We ran PBE+D3(BJ) on a two-dimensional (2D) nanosheet of ZnAl$_{2}$P$_{2}$I$_{2}$ (space group Fmm2, No. 42) (number of layers: 2) (remark: doubtful) and found that its ionization energy is 4.87 eV. We ran PET-OMat-S (machine-learned potential) on SnGeTe$_{2}$ (space group Cm, No. 8) and found that its ΔH$_{f}$ is -0.19 eV/atom. When MoReSe4 (space group Cm) is calculated with rev-vdW-DF2, the electronic density of states near the Fermi level (within about 0.2 eV) is 0.409 states/eV per atom. When the (100) surface of SnSiO4 (space group I-4) (5.3 Å film) is calculated with HSEsol, the calculated band gap is 4.26 eV. We ran DFT-r2SCAN on Hf$_{3}$NbN$_{4}$ (space group Pm-3m, No. 221) and found that its electronic density of states near the Fermi level (within about 0.4 eV) is 0.381 states/eV per atom. We ran PET-OMat-S (machine-learned potential) on a titanium-on-tin substitution (8-fold site) in shandite-type Ni$_{3}$Sn$_{2}$S$_{2}$ (space group R-3m, No. 166) (sublattice concentration 1/8) and found that its substitution energy E$_{sub}$ is 0.04 eV. We ran RPBE on the (001) surface of cotunnite-type SrH2 (space group Pnma) (18.0 Å film) and found that its ionization energy is 4.29 eV. We ran DFT (LDA) on GeSb2S2Te2 (space group R3m) and found that its C44 is 41.35 GPa and its Poisson's ratio (Voigt–Reuss–Hill average) is 0.252. We ran WC on Ta(110) surface (space group Im-3m, No. 229) (t$_{film}$ = 18.6 Å) and found that its calculated band gap is 0.00 eV. When bulk Ta (Im-3m) is measured, the band gap is 0 eV (a metal, no gap). When a neutral vacancy on the nitrogen sublattice (site 6 of 6) in GaAl$_{5}$N$_{6}$ (space group Cm, No. 8) (36-atom host supercell) is calculated with DFT-PBE, the total spin moment per cell is 0.999 Bohr magnetons and the maximum spin magnetic moment on a single atom is 0.178 Bohr magnetons. We ran DFT (LDA) on a tin-on-aluminum substitution in AlSb (space group I-4m2, No. 119) (biaxial ε$_{∥}$ = -1.5% on (001), 25% Sn) and found that its cell parameter a is 4.269 Å, its average distance from the impurity site to the 4 nearest atoms is 2.855 Å and its change in cell volume per atom is 4.636 %. We ran DFT-PBEsol on a neutral Ge-on-Si antisite (next to 1 Ge and 3 Sn) in Si3Ge2Sn (space group P3m1) (24-atom cell) and found that its mean outward NN displacement Δr around the defect is 0.032 Å and its largest atomic shift in the host crystal is 0.041 Å. We ran SevenNet-l3i5 (machine-learned potential) on neutral interstitial arsenic in GaIn$_{3}$PAs$_{3}$ (space group Amm2, No. 38) (supercell size: 32 atoms, reference: pure elements) and found that its formation energy is 1.99 eV. We ran DFT-PBE on neutral interstitial boron in cubic BN (32-atom cell, B-rich growth conditions) and found that its formation energy is 11.20 eV. When a sheet of WMo3S8 (space group Pm) (1 layer) is calculated with PBE+D3(BJ), the energy of cleavage is 0.53 J/m². We ran DFT-PBEsol on a (11-20)-oriented slab of PdAu (approximately 8 Å thick, with Zn on the outermost Au sites) and found that its average distance from each atom to its closest neighbor is 2.629 Å and its nearest-neighbour separation between a substitutional atom and the host film is 2.582 Å. When orthorhombic AuTe2I (space group Pmma, no. 51) is calculated with LAK, the volume is 34.5 A^3/atom. In the lab, it shows a volume of 30.24 Å³/atom (diffraction). We ran DFT (LDA) on Si$_{2}$CGe (space group Cm, No. 8) and found that its electronic density of states near the Fermi level (within about 0.4 eV) is 0.125 states/eV per atom. When Mn$_{2}$Fe$_{3}$(001) surface (space group Fmmm, No. 69) (t$_{film}$ = 9.9 Å) is calculated with RPBE, the calculated band gap is 0.00 eV. We ran PW91 on HfO$_{2}$(100) surface (space group Pca2$_{1}$, No. 29) (t$_{film}$ = 5.3 Å) and found that its calculated band gap is 4.04 eV. In experiments on bulk HfO2 (monoclinic, P21/c), the band gap is 5.7 eV. We ran DFT (LDA) on a (110)-oriented slab of NaTl (approximately 8 Å thick, with Cd on the outermost Na sites) and found that its work function is 4.17 eV. When CdS(10-10) surface (space group P6$_{3}$mc, No. 186) (t$_{film}$ = 10.9 Å) is calculated with PET-MAD-S 1.6 (machine-learned potential), the surface energy σ is 0.50 J/m². We ran vdW-DF-C09 on Ta$_{4}$NbC$_{5}$(100) surface (space group C2/m, No. 12) (t$_{film}$ = 4.6 Å) and found that its work function is 4.26 eV. When MgCdZn$_{2}$O$_{4}$(11-20) surface (space group P3m1, No. 156) (t$_{film}$ = 6.6 Å) is calculated with DFT-PBEsol, the ionization energy is 5.94 eV. We ran DFT-PBEsol on GaSb(100) surface (space group I-4m2, No. 119) (t$_{film}$ = 10.9 Å) and found that its work function is 4.40 eV. When GaSb (F-43m) is measured, the work function is 4 eV (single crystal, (100) face, p-type). When face-centered cubic Ti(110) surface (t$_{film}$ = 17.2 Å) is calculated with DFT-PBEsol, the surface energy σ is 2.09 J/m². Experiment gives Ti (phase not stated) a mean surface energy of 1.69 J/m² (solid-vapor, at the melting point). When neutral interstitial nitrogen in YScIn$_{2}$N$_{4}$ (space group Pmmm, No. 47) (32-atom host supercell) is calculated with DFT-PBEsol, the calculated highest occupied to lowest unoccupied eigenvalue gap is 0.000 eV. When ZrTiSi$_{2}$ (space group P2$_{1}$/m, No. 11) is calculated with PET-OMAD-S (machine-learned potential), the lowest ω$_{opt}$(Γ) (< 0 if imaginary) is 159.6 cm⁻¹. When YSc$_{4}$N$_{5}$ (space group I4/m, No. 87) is calculated with PET-MAD-S 1.6 (machine-learned potential) (remark: without LO-TO splitting), the maximum zone-center phonon frequency (no LO-TO splitting) is 567 cm⁻¹. When PtCo$_{2}$Si$_{6}$(001) surface (space group Immm, No. 71) (t$_{film}$ = 17.3 Å) is calculated with DFT-PBE, the surface energy σ is 1.71 J/m². We ran r2SCAN+rVV10 on neutral indium on the boron site in InBP$_{2}$ (space group P3m1, No. 156) (36-atom host supercell) and found that its electronic density of states near the Fermi level (within about 0.4 eV) is 0.081 states/eV per atom. When CuInS$_{2}$(11-20) surface (space group P3m1, No. 156) (t$_{film}$ = 3.9 Å) is calculated with PBE+D3(BJ), the E$_{vac}$ − E$_{CBM}$ is 4.10 eV. When CuInS2 (chalcopyrite, I-42d) is measured, the electron affinity is 4.04 eV.